{"formula": "FeKAs₃O₉", "sg": "R3, rhombohedral", "xc": "PBE+U", "volume [Å³/atom]": 18.1}
{"formula": "ilmenite-type MgGeO₃", "sg": "R3̄, rhombohedral", "xc": "DFT-PBEsol", "volume [Å³/atom]": 9.8, "experiment": "volume 9.67 Å³/atom (diffraction)"}
{"formula": "rock salt SrS", "sg": "Fm3̄m, cubic", "case": "uniaxial strain ε = +1% along [001]", "xc": "WC", "remark": "without LO-TO splitting", "ω_max(Γ) [cm^-1]": 195, "experiment": "unstrained SrS (Fm-3m): zone-centre TO phonon 185 cm⁻¹"}
{"formula": "Zr₂NbScF₆", "sg": "Amm2, orthorhombic", "case": "at 3 GPa", "xc": "rVV10", "D_calc [g/cc]": 5.198, "average nearest-neighbor distance [Å]": 2.223, "minimum first-shell distance around Zr [Å]": 2.147, "largest Zr–ligand distance in the first coordination shell [Å]": 2.434, "relative change in volume ΔV/V_0 [%]": -12.13}
{"formula": "Hf₂TiO₆", "sg": "C222, orthorhombic", "xc": "optB88-vdW", "remark": "doubtful", "hole eff. mass (directional harmonic avg.) [m₀]": 1.998}
{"formula": "rutile NbO2", "sg": "P42/mnm", "case": "at 6 GPa", "xc": "DFT-r2SCAN", "average DOS within approximately ±0.2 eV of the Fermi level [states/eV per atom]": 0.446, "H − H_fluorite [meV/atom]": -149.9}
{"formula": "SrPt2", "sg": "Fd-3m", "xc": "DFT-r2SCAN", "ν_H": 0.316, "longitudinal sound speed in the polycrystalline material [km/s]": 3.890, "speed of sound (shear waves, polycrystal) [km/s]": 2.018, "elastic-constant Debye temperature T_D [K]": 247.4}
{"formula": "Cs₃As", "sg": "P6₃/mmc, hexagonal", "xc": "WC", "remark": "doubtful", "average DOS within approximately ±0.2 eV of the Fermi level [states/eV per atom]": 0.097}
{"formula": "InCu₂Ag", "sg": "F4̄3m, cubic", "xc": "WC", "remark": "doubtful: it includes the strain energy of another functional's geometry", "ΔH_f [eV atom⁻¹]": 0.05}
{"formula": "FeNaO₂", "sg": "C2/m, monoclinic", "xc": "DFT-PBEsol", "D_calc [g/cc]": 4.433, "lattice parameter a [Å]": 5.337, "b lattice parameter [Å]": 2.945, "c [Å]": 5.588, "β (conventional cell) [°]": 109.0, "average Fe-site bond length (6 nearest neighbors) [Å]": 2.032, "experiment": "FeNaO2 (phase not stated): density 4.05 g/cm³"}
{"formula": "Rb₂N₂O₃Se₂S", "sg": "Pm, monoclinic", "case": "under biaxial strain of +0.8% in the (001) plane", "xc": "DFT-PBEsol", "remark": "doubtful", "CBM effective mass [m₀]": 1.26}
{"formula": "CdCuSi", "sg": "Fmmm, orthorhombic", "xc": "DFT-PBEsol", "volume [Å³/atom]": 15.8}
{"formula": "Ni₃Co", "sg": "R3̄m, rhombohedral", "case": "uniaxial strain ε = -1% along [0001]", "xc": "MEAM (force field)", "volume [Å³/atom]": 10.9}
{"formula": "ZrSn3S8", "sg": "C2/m", "xc": "MACE-MPA-0+D3(BJ) (machine-learned potential)", "frequency of the lowest Γ-point optical mode (negative values denote imaginary frequencies) [cm^-1]": 31.09}
{"formula": "ordered ZnSe₀.₅Te₀.₅", "sg": "P3m1, trigonal", "xc": "DFT-r2SCAN", "CBM effective mass [m₀]": 0.13}
{"formula": "ZnCd₆S₇", "sg": "I4̄m2, tetragonal", "case": "under biaxial strain of -2% in the (110) plane", "xc": "DFT (LDA)", "lattice strain Δd/d_0 of the (110) planes [%]": 2.901}